First-principles data

## Tl9SbTe6 (I4), (2 1 1) face
r2SCAN+rVV10 results
remark: perhaps lowered by a distortion
surface energy: 0.36 J/m²

## MgCd24Be7O32 (Cm)
HSE results
computed band gap: 1.86 eV

## BaBi2O6 (P-31m)
an optimally tuned hybrid with spin-orbit coupling results
computed band gap: 3.57 eV
observed: optical gap 2.6 eV (diffuse reflectance)

## MnCo3Ge2 (P-3m1)
r²SCAN results
density: 8.90 g/cm³
energy above competing phases: 30 meV/atom
cohesive energy: 4.37 eV/atom
states at Fermi level: 0.28 per eV per atom

## Ta3AlC2 (P63/mmc)
r²SCAN results
bulk modulus: 238 GPa

## BiNbO4 (Pnna)
r²SCAN results
volume: 14.0 Å³ per atom
observed: volume 13.83 Å³/atom (diffraction)

## Ag3In3Al (R-3)
r²SCAN results
net magnetic moment: 0.00 μB per atom

## Tl2Cu2SnS4 (Ibam)
HSE results
computed band gap: 1.03 eV
observed: band gap 1.4 eV (powder)

## Cs4Au (Cmmm)
r2SCAN+rVV10 results
volume: 81.1 Å³ per atom

## Hf3SiC (Cmcm)
r²SCAN results
resistivity times mean free path: 14.7 10⁻¹⁶ Ω m²
resistivity times mean free path, along the best axis: 8.8 10⁻¹⁶ Ω m²
resistivity times mean free path, along the worst axis: 23.1 10⁻¹⁶ Ω m²
spin polarisation of the current, negative for the minority spin: 0.00 %

## Cu5Si (P-62m)
r²SCAN results
adsorption energy of H by r2SCAN: -0.50 eV
adsorption energy of CH3 by r2SCAN: 0.65 eV

## tetragonal TlInTe2 (I4/mcm)
r2SCANh results
volume: 34.0 Å³ per atom
observed: volume 32.38 Å³/atom (diffraction)